hybrid DFT (HSE06) gives orthorhombic LiGaSe$_{2}$ a calculated smallest direct band-gap energy E$_{g}$,dir of 3.20 eV and a calculated E$_{g}$ (with SOC) of 3.09 eV. Experimentally, it has a band gap of 3.34 eV (single crystal, 298 K) and a band gap of 3.66 eV (at 80 K, from the optical absorption edge, on a single crystal).